At the PBEsol level, MgSnGe2N4 (space group Cm) shows a hole mass (harmonic mean over directions) of 0.796 m_e.

At the PBE level, trigonal B$_{2}$NP (space group P3m1) shows a volume of 8.9 Å³/atom.

At the PBEsol level, MgZnO2 (space group R-3m) (+1.2% uniaxial strain along [0001]) shows a hole mass (harmonic mean over directions) of 1.071 m_e.

According to r2SCAN, trigonal Ni-Co-Pd compound NiCo$_{5}$Pd$_{2}$ (space group P3m1) (-3% biaxial strain in the (0001) plane) has a net magnetic moment of 1.26 μB/atom.

According to MACE-MPA-0 (machine-learned potential), zinc-blende GaSb (space group F-43m) (+1% uniaxial strain along [111]) has a lowest optical phonon at the zone centre (negative if imaginary) of 196.8 cm⁻¹.

At the HSE06@PBE level, rhombohedral molybdenum disulfide (+2% uniaxial strain along [0001]) shows a calculated band gap of 1.35 eV.

At the PBEsol level, rhombohedral TiSiC$_{2}$ (space group R3m) (-0.75% biaxial strain in the (0001) plane) shows a lowest optical phonon at the zone centre (negative if imaginary) of 160.2 cm⁻¹.

According to PBEsol, MgCd3Zn4O8 (space group P3m1) has a volume of 13.4 Å³/atom.

At the LDA (VWN) level, trigonal BaAlSiH (space group P3m1) (-1% biaxial strain in the (0001) plane) shows a mean electron effective mass of 0.29 m_e.

According to Stillinger-Weber (force field), ZnS (space group P3m1) (-3.6% uniaxial strain along [0001]) has a volume of 19.7 Å³/atom. As measured, unstrained ZnS (4-layer polytype, P63mc) has a volume of 19.81 Å³/atom (diffraction).

According to MACE-MPA-0 (machine-learned potential), orthorhombic lanthanum scandium aluminum oxide (La$_{2}$ScAl$_{3}$O$_{9}$) (space group Cmmm) has a lowest optical phonon at the zone centre (negative if imaginary) of -264.1 cm⁻¹.

According to vdW-DF-cx, tetragonal beryllium zinc selenide (BeZn$_{4}$Se$_{5}$) (space group I$\bar{4}$m2) has a calculated smallest direct gap of 1.453 eV.

At the r2SCAN level, fluorite-type tin dioxide (space group Fm$\bar{3}$m) shows a calculated smallest direct gap of 2.239 eV. Measurements on SnO2 (P42/mnm) find a band gap of 3.6 eV (0 K).

At the rev-vdW-DF2 level, MoO3-II (space group P21/m) (+1% uniaxial strain along [010]) shows an energy relative to the unstrained cell of 0.871 meV/atom and a uniaxial stress, positive in tension of 2.279 GPa.

According to PET-OMat-S (machine-learned potential), TiTaN2 (space group P-3m1) has a shear modulus (Hill average) of 148.3 GPa, a Young's modulus (Hill average) of 378.1 GPa, an elastic constant C11 of 436.0 GPa, an elastic constant C12 of 134.9 GPa, an elastic constant C13 of 218.2 GPa and an elastic constant C33 of 549.0 GPa.

According to revPBE, rhombohedral lithium niobium zinc oxide (Li$_{4}$NbZn$_{3}$O$_{8}$) (space group R$\bar{3}$m) has a formation energy of -1.80 eV/atom.

According to PBE, In (space group Im-3m) has a volume of 28.0 Å³/atom. In the lab, In (I4/mmm) shows a volume of 26.14 Å³/atom (diffraction).

According to PBE, tetragonal PZT 50/50 (Pb$_{2}$ZrTiO$_{6}$) (space group P4mm) has a calculated band gap of 1.64 eV.

According to r²SCAN+rVV10, a sheet of NbSSe (remark: doubtful) has a work function of 6.02 eV.

At the PBEsol level, a sheet of NiPO3 (remark: not the ground state) shows a net magnetic moment of 0.40 μB/atom.

At the PBEsol level, tetragonal silver thallium selenide (AgTlSe$_{2}$) (space group I$\bar{4}$m2) (remark: without LO-TO splitting) shows a highest zone-center phonon frequency of 174 cm-1.

At the PBEsol level, trigonal magnesium orthosilicate (Mg$_{2}$SiO$_{4}$) (space group P$\bar{3}$m1) (+3% biaxial strain in the (10-10) plane) shows a lowest optical phonon at the zone centre (negative if imaginary) of 135.8 cm⁻¹.

At the PET-MAD-S 1.6 (machine-learned potential) level, GaAl2As3 (space group P3m1) shows a volume of 22.9 Å³/atom.

At the PET-OMAD-S+D3(BJ) (machine-learned potential) level, trigonal selenium (Se) (space group P3$_{1}$21) shows a volume of 22.4 Å³/atom. In experiments on Se (P3121), the volume is 27.10 Å³/atom (diffraction).